Computed values

formula & symmetry & method & cell volume per atom [Å3/atom] & experiment \\
\hline
zinc selenide (ZnSe) & - & r2SCAN & 22.7 & volume = 22.76 Å³/atom (diffraction) \\
ordered Sn$_{0.5}$Si$_{0.125}$Ge$_{0.375}$O$_2$ & Pmm2 & MACE-MPA-0+D3(BJ) (machine-learned potential) & 10.8 & - \\
RuCuAl4 & I422 & LDA & 14.7 & - \\
In$_5$AlN$_6$ & P31m & r2SCAN & 14.6 & - \\
ordered Zr$_{0.5}$Ti$_{0.5}$O$_2$ & C2/m & PET-MAD-S 1.6 (machine-learned potential) & 13.4 & - \\
MoTa$_3$W$_4$ & Pm & EAM (force field) & 16.9 & - \\
Ta2WSi6 & C222 & PET-OMAD-S (machine-learned potential) & 14.0 & - \\
Sn$_4$Pt & Ccce & LDA & 22.9 & volume = 23.39 Å³/atom (diffraction) \\
NaSi2N3 & Cmc21 & PBEsol & 10.6 & volume = 10.59 Å³/atom (293 K, diffraction) \\
Pt3Au & C2/c & EAM (force field) & 16.2 & - \\
chalcopyrite silver gallium telluride & - & PET-OMAD-S (machine-learned potential) & 30.0 & volume = 29.51 Å³/atom (diffraction) \\
NbHf$_3$N$_4$ & C2/m & PBE & 11.5 & - \\
Al$_4$In$_4$ScY$_3$N$_{12}$ & P3m1 & SevenNet-0+D3(BJ) (machine-learned potential) & 11.6 & - \\
CuAgO$_2$ & C2/m & SevenNet-l3i5 (machine-learned potential) & 12.8 & CuAgO2 (R-3m): volume = 12.39 Å³/atom (diffraction) \\
Sn2S3Se & Pmc21 & MACE-MPA-0+D3(BJ) (machine-learned potential) & 22.9 & - \\
Cu$_2$Co & C2/m & MACE-MPA-0 (machine-learned potential) & 11.7 & - \\
In2GaAlN4 & P3m1 & PBE & 13.6 & - \\
ordered Hf$_{0.25}$Ti$_{0.5}$Zr$_{0.25}$O$_2$ & P422 & PBEsol & 10.3 & - \\
ilmenite-type sodium bismuthate & - & SevenNet-l3i5 (machine-learned potential) & 15.2 & volume = 14.31 Å³/atom (diffraction) \\
chalcopyrite AgGaS2 & I-42d & PBEsol & 20.9 & volume = 21.30 Å³/atom (diffraction) \\
PtRb$_2$S$_2$ & Immm & PET-MAD-S 1.6 (machine-learned potential) & 26.5 & volume = 26.33 Å³/atom (diffraction) \\
Pt2Mo-type Ni$_2$V & Immm & PBE & 11.5 & volume = 11.57 Å³/atom (diffraction) \\
GeBiSbTe4 & R3m & rev-vdW-DF2 & 31.8 & - \\
Cd4TeSe3 & P63mc & bond-order (force field) & 29.1 & - \\
Ir$_2$Fe$_2$LaAs$_{12}$ & C2/m & PBE & 18.1 & - \\
In2GaSb3 & I-4m2 & PBE & 34.3 & - \\
AlGaO$_3$ & R32 & r2SCAN & 9.1 & - \\
TiZrSn2S8 & C2/m & optB86b-vdW & 22.4 & - \\
Sn3SiGe3C & R3m & PET-OMat-S (machine-learned potential) & 23.9 & - \\
Pt5NiGe3Si & Amm2 & PBEsol & 15.2 & - \\
Cu2InAl3 & Fmm2 & PBE & 16.3 & - \\
NiFe & P-6m2 & PBEsol & 10.7 & NiFe (P4/mmm): volume = 11.49 Å³/atom (diffraction) \\